Calculated properties

Compound  Space group  Case  Functional  Remark  Result  experiment
PtPd2NiGe4  Pm, monoclinic  +1.5% [001] uniaxial strain  SOGGA  -  average volume per atom 15.1 Å3/atom  -
Ni2AlB2  Cmmm, orthorhombic  -  PBEsol  -  ΔH_f -0.27 eV per atom  -
TiW3Si2C6  P3m1, trigonal  -  MACE-MPA-0 (machine-learned potential)  without LO-TO splitting  highest phonon wavenumber at q = 0 (without LO–TO splitting) 695 1/cm  -
Y6AsP4Bi  C2/m, monoclinic  -  HSE06  doubtful: it includes the strain energy of another functional's geometry  ΔH_f -1.68 eV per atom  -
Ti12CO3N2  Cmm2, orthorhombic  at p = 7.5 GPa  r2SCAN  -  computed electronic band gap 0.00 eV  -
L12 TiPt3  Pm-3m, cubic  -3% [110] uniaxial strain  PET-OMAD-S (machine-learned potential)  -  average volume per atom 14.6 Å3/atom  unstrained TiPt3 (Pm-3m): volume 14.80 Å³/atom (diffraction)
AgSnGe2Te4  P2/m  +1.5% uniaxial strain along [010], other dimensions held  r2SCAN  -  average DOS within approximately ±0.2 eV of the Fermi level 0.439 states/eV per atom  -
NiCrF5  C2/c, monoclinic  -  r2SCAN  -  magnetization M 0.71 Bohr magnetons per atom  -
Hg2SiTe4  C2  -  M06-SX  -  computed electronic band gap 1.40 eV  -
BaIn2O4  I4/mmm, tetragonal  -  rev-vdW-DF2  -  lowest optical-branch frequency at the BZ center (negative for an imaginary mode) 36.27 1/cm  -
SnGe3C6  I-4m2, tetragonal  -  PET-OMAD-S (machine-learned potential)  -  average volume per atom 11.3 Å3/atom  -
NiPtAu2Ag4  Pm  +1.5% biaxial strain in the (001) plane  r2SCAN  -  average DOS within approximately ±0.2 eV of the Fermi level 0.463 states/eV per atom; elastic strain energy 4.939 meV per atom; average of the two in-plane principal stresses (tension taken as positive) 3.096 GPa  -
VGe2  I4/mmm  -  SCAN+rVV10  -  computed electronic band gap 0.00 eV  -
Ag4SeF2  I4/mmm, tetragonal  -  HSE06  -  computed electronic band gap 1.87 eV  -
Nb3Co4Ge4  Immm, orthorhombic  -  PBEsol  -  B_0 212 GPa  -
vacancy-ordered double perovskite Rb2PtCl6  Fm-3m, cubic  (001) plane strained biaxially by +0.5%  HSE06  -  computed electronic band gap 3.28 eV  -